First-principles data

1. WMoCo6 (space group P-6m2), +2% uniaxial strain along [0001]: MS2 magnetic moment per atom 0.53 μB per atom
2. Ga4AlSbAs4 (space group I-4m2): PBE+D3(BJ) calculated E_g 0.42 eV
3. GeBi2Sb2S7 (space group P3m1): rVV10 volume per atom 25.2 Å3/atom
4. Ni2AgSn (space group Fm-3m): DFT-PBE formation energy from the elements -0.05 eV atom⁻¹
5. Na2SrGeS4 (space group I-42m), -1.5% uniaxial strain along [001]: DFT-r2SCAN volume per atom 23.8 Å3/atom [experimental value: unstrained Na2SrGeS4 (R3c): volume 23.15 Å³/atom (296 K, diffraction)]
6. Ni6SbSe2 (space group I4mm): DFT-PBEsol density ρ 8.538 g/cm3, mean NN distance 2.390 Å, unit cell dimension a 3.665 Å, cell length c 18.30 Å, mean first-shell distance ⟨R⟩ for the Se site 2.423 Å
7. CdCl2-type NiCl2, -1% biaxial strain in the (0001) plane: DFT-r2SCAN highest spin magnetic moment among all atomic sites 1.595 μB [experimental value: unstrained NiCl2 (R-3m): ordered moment 2.11 μB (for Ni)]
8. HYO2 (space group Pmn2_1): DFT-PBE volume per atom 11.8 Å3/atom
9. half-Heusler ScPtSb: DFT-r2SCAN CBM effective mass 1.09 m_e
10. Mg3ZnO4 (space group Cmmm), +1.2% biaxial strain in the (001) plane: MACE-MPA-0 (machine-learned potential) E_strain 2.907 meV/atom, average in-plane stress (σ_xx + σ_yy)/2 (tensile > 0) 3.913 GPa
11. Si2SeCTe5 (space group P3m1): optB88-vdW calculated E_g 0.00 eV
12. SnWO5 (space group Pmn2_1): DFT-PBEsol unit cell dimension a 3.797 Å, unit-cell edge length b 3.858 Å, cell length c 13.45 Å, density ρ 6.446 g/cm3, mean NN distance 1.887 Å, shortest O nearest-neighbour distance 1.787 Å
13. ScPtNiSi2 (space group I4mm), on the lattice of LaPtNiSi2: DFT-PBEsol mean NN distance 2.514 Å, avg. NN distance at the Sc site (18 neighbors) 3.262 Å
14. hcp Ti: DFT (LDA) volume per atom 16.1 Å3/atom [experimental value: volume 17.66 Å³/atom (diffraction)]
15. HfSn3S8 (space group P2/m), +1% biaxial strain in the (001) plane: HSE06@PBE calculated E_g 0.86 eV
16. YPt2InBi (space group P4/nmm): PET-MAD-S 1.6 (machine-learned potential) (remark: doubtful: it relaxed to a cell whose proportions differ from the given one's by over 8%) formation energy from the elements -0.64 eV atom⁻¹
17. YPb2TaO6 (space group Amm2): r²SCAN+rVV10 volume per atom 15.3 Å3/atom
18. Fe5Pd2PtNi2 (space group P4mm): DFT (LDA) magnetic moment per atom 1.64 μB per atom
19. PbCaHfZrO6 (space group F-43m): DFT-r2SCAN (remark: doubtful) harmonic mean of the directional hole effective masses 1.505 m_e
20. SrAgSH (space group P4/nmm): DFT-PBEsol formation energy from the elements -0.83 eV atom⁻¹
21. HfZr2SiO8 (space group Pmm2): SevenNet-0 (machine-learned potential) (remark: without LO-TO splitting) ω_max(Γ) 709 cm^-1
22. HfZrN2F2 (space group P-4m2): GW (G0W0 from PBEsol) calculated E_g 4.81 eV
23. MnPd2Sb (space group P4/mmm), P4/mmm order with 67% unlike pairs: DFT-PBE volume per atom 16.9 Å3/atom [experimental value: MnPd2Sb (Fm-3m): volume 16.57 Å³/atom (diffraction)]
24. WMoS3Se (space group P3m1), -1.2% uniaxial strain along [0001]: HSE06@PBE calculated E_g^dir 1.956 eV